Simulation summary

compound & symmetry & system & theory & result & measured \\
\hline
ordered In₀.₅Ga₀.₅Se & - & two-dimensional crystal, +1.6% uniaxial strain along a shortest lattice vector & HSE03 & calculated band gap 1.93 eV & - \\
O2 Sn1 Zn1 & P4mm & - & optB88-vdW & volume 16.7 Å³ per atom & - \\
Hg1 Pb1 S2 & P3m1 & - & DFT (r2SCAN) & lattice constant a 4.213 Å; lattice constant c 7.947 Å; density 6.414 g/cm³; mean distance to the nearest neighbour 2.636 Å & - \\
F5 In2 Ni1 & Cmcm & - & PBE+U & largest spin moment on one atom 1.830 μB & - \\
ordered AlAs₀.₂Sb₀.₈ & R3m & - & WC & hole mass (harmonic mean over directions) 0.180 m_e & - \\
SrZrN2 & R-3m & - & BLYP & lowest optical phonon at the zone centre (negative if imaginary) -31.11 cm⁻¹ & - \\
In1 N4 Sc2 Y1 & P2/m & +0.5% uniaxial strain along [001] & PET-MAD-S 1.6 (machine-learned potential) & energy relative to the unstrained cell 0.324 meV/atom; uniaxial stress, positive in tension 1.580 GPa & - \\
LiGa & Fd-3m & - & RPBE & volume 16.1 Å³ per atom & volume 14.54 Å³/atom (diffraction) \\
RbH (rubidium hydride) & Fm3̄m & on the lattice of KH & DFT (PBEsol) & mean electron mass 0.43 electron masses & - \\
AgLiSe & P4/mmm & - & PET-OMAD-S (machine-learned potential) & energy of formation -0.39 eV per atom & - \\
NaCdAsO4 & Pnma & - & HSEsol & calculated band gap 3.72 eV & - \\
InGaTeSe & P2/m & -1.6% uniaxial strain along [001] & PET-MAD-S 1.6 (machine-learned potential) & energy relative to the unstrained cell 1.035 meV/atom; uniaxial stress, positive in tension -0.818 GPa & - \\